As measured, NiTiO3 (R3c) has a = 5.039, c = 13.84 Å (film, high-resolution X-ray diffraction). As measured, unstrained NiTiO3 (hexagonal, R-3) has a density of 5 g/cm³ (298 K). r²SCAN gives LiNbO3-type NiTiO₃ ((0001) in-plane biaxial strain of +2%) a lattice parameter a of 5.105 Å, a unit-cell edge length c of 13.59 Å, a volumetric mass density of 5.023 g/cm³, a mean nearest-neighbour (NN) spacing of 1.909 Å, a shortest O–X distance (X in the first shell) of 1.872 Å and a largest O–ligand distance in the first coordination shell of 2.141 Å.
GGA-PBE predicts that Cs2ZrCl3I3 [R3m] has a theoretical bandgap of 2.07 eV.
GGA-PBE gives tetragonal Sc₂In₂AlN₅ [I4mm, no. 107] a V/N of 11.7 Å³/atom.
GGA-PBE predicts that trigonal MgZn₂Te₃ [P3m1, no. 156] (P = 2 GPa) has a V/N of 29.7 Å³/atom.
HSE predicts that an atomically thin sheet of CdSnBr₆ has a theoretical bandgap of 3.06 eV.
r²SCAN gives monoclinic YSc₅GaN₇ [Cm, no. 8] a theoretical Eg^dir of 1.392 eV.
GGA-PBEsol predicts that monoclinic YIn₂N₃ [C2/c, no. 15] (biaxially strained by -4.5% in the (001) plane, cell otherwise fixed) has an energy difference ΔE with respect to the unstrained lattice of 78.33 meV/atom and a mean in-plane normal stress in the tension-positive convention of -23.18 GPa.
RPBE gives tetragonal Nb₃Ga₂ [P4/mbm, no. 127] an average DOS within approximately ±0.2 eV of the Fermi level of 0.414 states/eV per atom.